Compound	Symmetry	Theory	Result	measured
tetragonal Nb3Sn	P4/mmm	r2SCAN	incompressibility 162 GPa	Nb3Sn (Pm-3n): bulk modulus = 160 GPa (300 K)
monoclinic Be9Al22Si9As40	P2	HSE06	cell volume per atom 21.1 A^3/atom	-